First-principles data

According to GGA-PBE, L12 NbZn₃ has a density of states within about 0.2 eV of the Fermi level of 0.341 states/eV per atom, a mean Fermi velocity of 5.538 10⁵ m/s, a shear modulus (Hill average) of 87.07 GPa, a Young's modulus (Hill average) of 216.1 GPa, an elastic constant C11 of 221.1 GPa and an elastic constant C12 of 97.91 GPa.
According to GGA-PBE, BaNiSTe (Pmm2) (remark: doubtful: the average over energy may be far from the value at the Fermi level itself, and can even change the other way) has a density of states within about 0.2 eV of the Fermi level of 0.595 states/eV per atom.
At the GGA-PBE level, Sr₂RuGeO₆ (I4/m) shows a density of states within about 0.2 eV of the Fermi level of 0.410 states/eV per atom, a spin polarisation near the Fermi level of -98.13 % and a largest spin moment on one atom of 1.043 μB.
According to LAK, calcium iron niobium oxide (Ca₂FeNbO₆) (P4/mmm) has a density of states within about 0.2 eV of the Fermi level of 0.085 states/eV per atom, a spin polarisation near the Fermi level of -25.47 % and a largest spin moment on one atom of 4.131 μB.
At the GGA-PBE level, Ru shows a density of states within about 0.2 eV of the Fermi level of 0.819 states/eV per atom and a mean Fermi velocity of 6.423 10⁵ m/s.
According to GGA-PBE, TaNb₃CN₃ (Pmm2) (uniaxially strained by +1% along [001], zero transverse strain) has a density of states within about 0.2 eV of the Fermi level of 0.378 states/eV per atom, an energy relative to the unstrained cell of 1.876 meV/atom and a uniaxial stress, positive in tension of 5.228 GPa.
At the DFT-LDA level, β′-ZnAg (Pm3̄m) shows a density of states within about 0.2 eV of the Fermi level of 0.251 states/eV per atom and a mean Fermi velocity of 14.03 10⁵ m/s.
According to GGA-PBEsol, Ca2CuO2Cl2 (I4/mmm) (+1.2% shear strain between [110] and [001]) has a density of states within about 0.2 eV of the Fermi level of 0.122 states/eV per atom, an energy relative to the unstrained cell of 0.198 meV/atom and a shear stress of 0.339 GPa.
According to r2SCAN meta-GGA, IrNi₃Ge₂Si₂ (Pm) ((001) biaxial strain, ε = +3%) has a density of states within about 0.2 eV of the Fermi level of 0.298 states/eV per atom.
At the r2SCAN meta-GGA level, intermetallic Ag₅CuSn₂ (Immm) ((010) biaxial strain, ε = +2.4%) shows a density of states within about 0.2 eV of the Fermi level of 0.320 states/eV per atom.
According to r2SCAN meta-GGA, intermetallic PdNi (Pmmn) has a density of states within about 0.2 eV of the Fermi level of 1.184 states/eV per atom, a mean Fermi velocity of 2.792 10⁵ m/s, a spin polarisation near the Fermi level of -79.30 % and a largest spin moment on one atom of 0.902 μB.
According to GGA-PBE, molybdenum phosphide (Mo₂P) (I4₁/amd) has a density of states within about 0.2 eV of the Fermi level of 1.359 states/eV per atom.
According to GGA-PBEsol, CuPt-ordered In₀.₅Ga₀.₅Sb has a density of states within about 0.2 eV of the Fermi level of 0.022 states/eV per atom.
At the DFT-LDA level, intermetallic AuAl (Cmmm) shows a density of states within about 0.2 eV of the Fermi level of 0.209 states/eV per atom and a mean Fermi velocity of 12.83 10⁵ m/s.
At the SCAN level, cubic VC ((001) biaxial strain, ε = +2%) shows a density of states within about 0.2 eV of the Fermi level of 0.566 states/eV per atom, a mean Fermi velocity of 4.727 10⁵ m/s, an energy relative to the unstrained cell of 16.33 meV/atom and a mean in-plane stress, positive in tension of 13.95 GPa.
According to r2SCAN meta-GGA, intermetallic TaW₂ (Fmmm) has a density of states within about 0.2 eV of the Fermi level of 0.433 states/eV per atom and a mean Fermi velocity of 7.677 10⁵ m/s.
According to GGA-PBE, SnSiS (P4/nmm) (at 6 gigapascals) has a density of states within about 0.2 eV of the Fermi level of 0.222 states/eV per atom.
According to r2SCAN meta-GGA, a sheet of MnFeP2Se6 has a density of states within about 0.2 eV of the Fermi level of 0.477 states/eV per atom, a spin polarisation near the Fermi level of -47.40 % and a largest spin moment on one atom of 4.280 μB.
According to GGA-PBEsol, intermetallic Co₂Pd (P3̄m1) ((0001) biaxial strain, ε = -2%) has a density of states within about 0.2 eV of the Fermi level of 0.800 states/eV per atom, a mean Fermi velocity of 4.034 10⁵ m/s, a spin polarisation near the Fermi level of -55.78 %, a largest spin moment on one atom of 1.725 μB, an energy relative to the unstrained cell of 14.61 meV/atom and a mean in-plane stress, positive in tension of -10.16 GPa.
At the GGA-PBE level, HfVS4 (P-4m2) shows a density of states within about 0.2 eV of the Fermi level of 0.555 states/eV per atom, a spin polarisation near the Fermi level of 83.26 % and a largest spin moment on one atom of 1.567 μB.
According to r2SCAN meta-GGA, 4H-Cu (P63/mmc) has a density of states within about 0.2 eV of the Fermi level of 0.299 states/eV per atom and a mean Fermi velocity of 10.71 10⁵ m/s.
At the DFT-LDA level, intermetallic NiFe (R3̄m) shows a density of states within about 0.2 eV of the Fermi level of 0.972 states/eV per atom, a mean Fermi velocity of 3.379 10⁵ m/s, a spin polarisation near the Fermi level of -36.34 % and a largest spin moment on one atom of 2.308 μB. In the lab, NiFe (alloy, Fm-3m) shows an ordered moment of 2.6 μB (for Fe, neutron diffuse scattering).
According to r2SCAN meta-GGA, B11 TiCu has a density of states within about 0.2 eV of the Fermi level of 0.580 states/eV per atom and a mean Fermi velocity of 3.928 10⁵ m/s.
According to GGA-PBEsol, intermetallic CdAl (R3̄m) has a density of states within about 0.2 eV of the Fermi level of 0.361 states/eV per atom, a shear modulus (Hill average) of 18.47 GPa, a Young's modulus (Hill average) of 50.89 GPa, an energy relative to the Fd-3m structure of -95.75 meV/atom, a Poisson's ratio (Hill average) of 0.377 and a longitudinal speed of sound in a polycrystal of 3.922 km/s.
According to DFT-LDA, orthorhombic NiGe (Pnma) (+6.75% shear strain between [010] and [001]) has a density of states within about 0.2 eV of the Fermi level of 0.318 states/eV per atom, an energy relative to the unstrained cell of 14.40 meV/atom and a shear stress of 5.104 GPa.
According to DFT-LDA, L12 TiPd3 (Pm-3m) (remark: doubtful) has a density of states within about 0.2 eV of the Fermi level of 0.323 states/eV per atom.
According to GGA-PBEsol, TaC (P63/mmc) has a density of states within about 0.2 eV of the Fermi level of 0.415 states/eV per atom.
According to r2SCAN meta-GGA, tin lead silicide (Sn₂PbSi₅) (Cmm2) ((001) biaxial strain, ε = +1%) has a density of states within about 0.2 eV of the Fermi level of 0.040 states/eV per atom, an energy relative to the unstrained cell of 1.758 meV/atom and a mean in-plane stress, positive in tension of 1.111 GPa.
According to RPBE, TaMoS₂Se₂ (P6̄m2) has a density of states within about 0.2 eV of the Fermi level of 0.439 states/eV per atom.
According to DFT-LDA, a free-standing 2D crystal of niobium telluride (NbTe₂) has a density of states within about 0.2 eV of the Fermi level of 1.141 states/eV per atom.
At the GGA-PBEsol level, Ti4InAlC2 (P-6m2) shows a density of states within about 0.2 eV of the Fermi level of 0.317 states/eV per atom.
At the GGA-PBE level, Na2F (P-3m1) shows a density of states within about 0.2 eV of the Fermi level of 0.159 states/eV per atom and a mean Fermi velocity of 8.220 10⁵ m/s.